At the vdW-DF2 level, antiperovskite silver sulfoiodide [Pm-3m] shows an average volume per atom of 27.3 A^3/atom. In the lab, it shows a volume of 23.39 Å³/atom (diffraction).